PET-MAD-S 1.6 (machine-learned potential) run on NaAuBr₃ [C2/m, No. 12], [001], [010] shear strain component = +2.25% finished: elastic strain energy = 0.288 meV per atom, shear stress τ = 0.125 GPa
PBE+D3(BJ) run on O1-NiO₂, ε_biax = +0.75% in the (0001) plane (remark: doubtful) finished: static εr = 16.2
PBEsol run on LaFeO₃ [Pm-3m, No. 221] finished: formation energy = -2.43 eV atom⁻¹ [observed: LaFeO3 (Pnma): formation enthalpy = -1374 kJ/mol, or -2.848 eV/atom (298 K)]
GFN1-xTB (tight binding) run on ZrS₃ [P2₁/m, No. 11], +2% equibiaxial strain in (001), other strain components zero (remark: doubtful: it relaxed to a cell whose proportions differ from the given one's by over 8%) finished: elastic strain energy = 6.406 meV per atom, average in-plane stress (tensile positive) = 2.567 GPa
rVV10+SOC run on ThGa [Pnma, No. 62] finished: computed VBM–CBM gap = 0.00 eV
r2SCAN run on ordered Hf₀.₅Zr₀.₅O₂ [Pc, No. 7], ε_biax = -1.6% in the (001) plane finished: unit-cell edge length a = 4.986 Å, lattice parameter b = 4.963 Å, lattice parameter c = 5.310 Å, mass density = 8.434 g cm⁻³, mean distance to the closest neighbouring atom = 2.047 Å, smallest first-neighbour distance of oxygen = 2.014 Å
PBE+D3(BJ) run on 8H-SiC [P63mc], -0.8% biaxial strain in the (0001) plane finished: computed lowest direct bandgap = 2.849 eV [observed: unstrained SiC (cubic, F-43m): smallest direct gap = 6.0 eV (300 K)]
MACE-MPA-0 (machine-learned potential) run on InGaAsSb [R3m, No. 160], ε_biax = +3.6% in the (0001) plane finished: lowest optical phonon frequency at Γ (imaginary shown as negative) = 47.79 1/cm
MACE-MPA-0 (machine-learned potential) run on MgTaNbO₆ [P-42₁m, No. 113] finished: V/N = 11.8 Å³/atom
rVV10 run on PbSiCSn [P3m1] finished: unit-cell edge length a = 3.307 Å, lattice parameter c = 27.43 Å, mass density = 7.017 g cm⁻³, mean distance to the closest neighbouring atom = 2.376 Å
PBE run on antiperovskite La₃AlN finished: D(E) averaged from about 0.2 eV below to about 0.2 eV above EF = 0.518 states/eV per atom, shear modulus (VRH average) = 43.82 GPa, Hill-averaged Young's modulus = 108.0 GPa, C11 = 133.1 GPa, C12 = 34.39 GPa, C44 = 40.48 GPa
PBEsol run on MoCrSi₂ [P2₁, No. 4], ε_biax = -0.8% in the (001) plane finished: D(E) averaged from about 0.2 eV below to about 0.2 eV above EF = 0.887 states/eV per atom, near-EF spin polarization = 3.21 %, elastic strain energy = 2.315 meV per atom, average in-plane stress (tensile positive) = -3.424 GPa
PBEsol run on KLuS₂ [R-3m, No. 166], ε_biax = +1.5% in the (10-10) plane finished: lowest optical phonon frequency at Γ (imaginary shown as negative) = 92.73 1/cm, one-third of the trace of the high-frequency dielectric tensor = 5.088, long-wavelength index of refraction (isotropic average) = 2.256
rev-vdW-DF2 run on ordered W₀.₅Mo₀.₅Se₂, sheet finished: ionization energy = 5.36 eV
rSCAN run on V2O5 [I4/mmm], at 1.5 GPa finished: D(E) averaged from about 0.2 eV below to about 0.2 eV above EF = 0.265 states/eV per atom
PBE+D3(BJ) run on periclase (MgO) finished: compression modulus = 159 GPa [observed: bulk modulus = 160 GPa (periclase, single crystal, 298 K, adiabatic)]
PBEsol run on AgAuO [P4/mmm] finished: C44 = 3.62 GPa
GW (G₀W₀@PBE) run on K₂HF [P4/mmm, No. 123], ε_biax = +2% in the (110) plane finished: computed VBM–CBM gap = 6.83 eV
PBE run on Li₄SrSe₂Br₂ [P4/mmm, No. 123], +1.5% uniaxial strain parallel to [110] finished: unit-cell edge length a = 4.583 Å, lattice parameter c = 11.27 Å, mass density = 3.040 g cm⁻³, mean distance to the closest neighbouring atom = 2.649 Å, smallest first-neighbour distance of bromine = 2.878 Å, largest Br–ligand distance in the first coordination shell = 3.269 Å
LDA run on Hf₃Si₄Ge₇ [Cm, No. 8] finished: D(E) averaged from about 0.4 eV below to about 0.4 eV above EF = 0.423 states/eV per atom
PET-OMat-S (machine-learned potential) run on YGaAl₂N₄ [P3m1, No. 156] finished: V/N = 12.7 Å³/atom
PBE run on Sr₂TiFeO₆ [P4/mmm, No. 123] finished: net magnetic moment μ = 0.33 μB per atom
PET-MAD-S 1.6 (machine-learned potential) run on ordered Ta₀.₈Nb₀.₂C [P-6m2, No. 187] finished: V/N = 11.6 Å³/atom
r2SCAN run on trigonal PtBi₂ [P31m, No. 157], -4.5% equibiaxial strain in (0001), other strain components zero finished: D(E) averaged from about 0.2 eV below to about 0.2 eV above EF = 0.312 states/eV per atom, elastic strain energy = 56.43 meV per atom, average in-plane stress (tensile positive) = -8.486 GPa